DFT results

Calculations on HfCoGa₅ (P4/mmm) with r²SCAN+rVV10 yield a DOS near EF (about ±0.2 eV) of 0.324 states/eV per atom.
With DD-r²SCANH, we obtain for RbTaF₆ (R3̄m) a lowest photon energy hν with α ≥ 10 μm⁻¹ of 12.67 eV, a spectral reflectance at 589 nm of 2.463 %, an optical constant n at 589 nm of 1.372, an Im(ñ) at 589 nm of 0.000, an optical constant n at 193 nm of 1.413 and an Im(ñ) at 193 nm of 0.000.
Calculations on MnFe (P4/nmm) with BEEF-vdW yield a cell volume per atom of 11.3 Å3/atom.
With DFT-PBEsol, we obtain for Pb₃Mg₃SSe₅ (P3m1) ([0001]–[11̄00] shear strain: +1.5%) a calculated direct gap Eg,dir of 0.758 eV.
Calculations on Nb₅MoPt₄ (P4/mmm) with SCAN yield a DOS near EF (about ±0.2 eV) of 0.894 states/eV per atom.
With DFT-r2SCAN, we obtain for IrNi3Ge2Si2 (Pm) (-2.4% uniaxial strain along [001]) a calculated energy band gap of 0.00 eV.
With DFT-r2SCAN, we obtain for Y₄Ag₂InGa (R3̄m) a ΔHf of -0.53 eV per atom.
With DFT-HSE06, we obtain for Pb₄SnSe₅ (R3̄m) a mass density of 7.718 g/cm^3, an average nearest-neighbour interatomic distance of 3.061 Å, a cell length a of 4.337 Å, a cell length c of 53.19 Å and a mean bond length between the Sn site and its 6 nearest neighbours of 3.022 Å.
Calculations on ordered Al₀.₅Ga₀.₅N (P3̄m1) with mTASK yield a calculated energy band gap of 3.11 eV.
Calculations on Zn₄SeTe₂S (Cm) (-0.8% [001] uniaxial strain) with DFT-r2SCAN yield a cell volume per atom of 24.6 Å3/atom.
Calculations on CrCl₃ (Pm3̄m) with PBEsol+SOC (remark: not the ground state) yield a net spin moment of 0.75 μB per atom. In experiments on CrCl3 (R-3), the saturation moment per atom is 0.72 μB (in a saturating field, magnetometry).
Calculations on SnHg₃S₄ (P4̄3m) (-1% (001) biaxial strain) with r²SCAN+SOC (remark: doubtful) yield a hole conductivity effective mass (directional harmonic mean) of 0.947 m0.
Calculations on FeSeO (P2₁/c) (+1.2% (100) biaxial strain) with DFT-HSE06 (remark: doubtful: the k-points may have missed a band edge, or a crossing of bands) yield a calculated energy band gap of 3.03 eV.
With DFT-PBEsol, we obtain for AsInS₂ (R3m) (remark: doubtful) a low-frequency dielectric constant of 153.2.
Calculations on Sr₂FeTaO₆ (P4/mmm) with LAK (remark: doubtful: it includes the strain energy of another functional's geometry) yield a ΔHf of -3.00 eV per atom.
With r²SCAN-L, we obtain for V9O17 (P-1) a spin polarization P close to the Fermi level of 97.55 %.
With DFT-r2SCAN, we obtain for Nb₂Ru (I4/mmm) a cell volume per atom of 16.5 Å3/atom.
With MACE-MPA-0 (machine-learned potential), we obtain for ScGeIO6 (P312) a lowest zone-center optical phonon frequency (negative if imaginary) of -120.4 cm-1.
Calculations on Lu₂Cu₂S₅ (P4₂/m) with DFT (LDA) (remark: doubtful: it includes the strain energy of another functional's geometry) yield a ΔHf of -1.15 eV per atom.
Calculations on BaSrMgLaTe₄ (P2/m) with DFT-r2SCAN yield a mean bond length between the Mg site and its 6 nearest neighbours of 3.074 Å.
With DFT-PBEsol, we obtain for HfLi₄Zn (F4̄3m) a cell volume per atom of 15.5 Å3/atom.
Calculations on a two-dimensional structure of ordered SnSe₀.₇₅Te₀.₂₅ (constrained to the Ge₄Se₃Te lattice) with DFT (LDA) (remark: doubtful: the cells may differ in a second way, such as a distortion that only some of them made, so their differences needn't come from the stated change) yield a calculated direct gap Eg,dir of 0.321 eV.
With DFT-r2SCAN, we obtain for Mg₇Sn (Fm3̄m) (+3% (001) biaxial strain) a mass density of 2.614 g/cm^3, an average nearest-neighbour interatomic distance of 3.157 Å, a minimum first-shell coordination distance d_min of Mg of 3.157 Å, a maximum first-shell bond length around magnesium of 3.262 Å and a relative change in the (001) interplanar spacing of -3.743 %.
With CHGNet 0.3.0 (machine-learned potential), we obtain for Mg₂OS (Pmmn) a cell volume per atom of 14.2 Å3/atom.
Calculations on C₅FeO₅ (C2/c) (-1.2% (100) biaxial strain) with HSE06+D3 yield a calculated direct gap Eg,dir of 4.925 eV.
Calculations on RbAgPtF₆ (P312) with rSCAN yield a calculated direct gap Eg,dir of 2.636 eV.
Calculations on TaNb₂W₄Cu (R3̄m) with MACE-MPA-0 (machine-learned potential) yield a ΔHf of 0.08 eV per atom.
Calculations on cubic SrNbO₃ (at a pressure of 5 GPa) with DFT-HSE06 yield a DOS near EF (about ±0.2 eV) of 0.165 states/eV per atom.
With DFT-PBEsol, we obtain for CsLuCdS3 (Cmcm) a ΔHf of -1.42 eV per atom.
Calculations on Pr₂Zr₂O₅S₂ (I4/mmm) ((001) plane strained biaxially by +3%, remaining dimensions unchanged) with DFT-HSE06 yield a calculated energy band gap of 3.27 eV.
With DFT (LDA), we obtain for Ag₂S₃ (R3̄m) a DOS near EF (about ±0.2 eV) of 0.443 states/eV per atom.
With r²SCAN-L, we obtain for Co₃Au₇ (C2/m) a net spin moment of 0.56 μB per atom.